DFT results

* La3Pd4Ga4 (#71), on the lattice of La3Pd4Si4: DFT-PBEsol computed band gap 0.00 eV
* willemite-II silicon nitride (#220), +1% biaxial strain in the (001) plane: PBE0@PBE computed band gap 6.13 eV [observed: unstrained Si3N4 (amorphous): band gap 5.0 eV (approximate value)]
* titanium trichloride, isolated sheet: DFT (LDA) computed band gap 0.00 eV
* Ba2P2O5 (#123): DFT-r2SCAN computed band gap 0.00 eV
* Ga2TeSe2 (#1), +2.4% biaxial strain in the (001) plane: DFT-HSE06 computed band gap 1.97 eV
* GaAlPAs (Pmm2), at 1.5 GPa: DFT-HSE06 computed band gap 1.86 eV
* Hf4IrZn3 (#47): DFT-HSE06 computed band gap 0.00 eV
* Mn2Zr2CGe2 (#139): DFT (LDA) computed band gap 0.00 eV
* La3Cu2Zn4 (#12), +3.6% shear strain between [100] and [010]: AM05 computed band gap 0.00 eV
* TaTi2Se6 (#12): HSEsol computed band gap 0.00 eV
* Mn2Fe5In (#139): optB88-vdW computed band gap 0.00 eV
* LaAuO2 (#58), +1.5% biaxial strain in the (010) plane: DFT-PBEsol computed band gap 2.23 eV
* Ba3La6CoIr2 (#162): mBEEF computed band gap 0.00 eV
* Mg4SSe2Te (#21), -1.6% uniaxial strain along [001]: DFT-HSE06 computed band gap 3.18 eV
* lead manganese tungstate (#225): DFT-HSE06 computed band gap 1.70 eV
* TiNb2In (#131): DFT-r2SCAN computed band gap 0.00 eV
* Mn5Al6 (#71): DFT-HSE06 computed band gap 0.00 eV
* HfSn2S4Se2 (Cm): HSE06+D3 computed band gap 1.23 eV
* Sc3FeO6 (Cmc21), spins ferromagnetic: DFT-HSE06 computed band gap 3.89 eV
* MgLa2Cu3Al4 (#115): DFT-PBEsol computed band gap 0.00 eV
* Ag2FeCuP2O8 (P-4): AM05 computed band gap 0.00 eV
* Ca5TaSb3O15 (#156): TPSSh computed band gap 2.69 eV
* Hg6S5Se (#157): DFT-HSE06 computed band gap 0.33 eV
* W6InSn (#200), on the lattice of Nb6InSn: DFT-HSE06 computed band gap 0.00 eV
* niobium pentoxide (#51): HLE17 computed band gap 1.57 eV [observed: Nb2O5 (phase not stated): band gap 3.4 eV (n-type)]
* Sb2STe2 (P2/m), +2% uniaxial strain along [010]: PBEsol+D3 (remark: doubtful: the gap is so narrow that the bands may be crossed or inverted) computed band gap 0.05 eV
* copper aluminum diselenide (#160): DFT-HSE06 computed band gap 0.23 eV [observed: CuAlSe2 (I-42d): band gap 2.67 eV (direct)]
* CsScZnF6 (#149): DD-r2SCANH computed band gap 11.46 eV
* Mg4S2SeTe (#156), -2% biaxial strain in the (0001) plane: GW (G0W0 from PBE) computed band gap 2.60 eV
* tetragonal cesium lead bromide: DFT-r2SCAN computed band gap 2.22 eV
* In4GaSb2As3 (Cm), -1% biaxial strain in the (100) plane: DFT-HSE06 computed band gap 0.22 eV
* beta-silver aluminate, -0.5% biaxial strain in the (001) plane: DFT-r2SCAN computed band gap 1.26 eV [observed: unstrained AgAlO2 (Pna21): band gap 2.8 eV (powder)]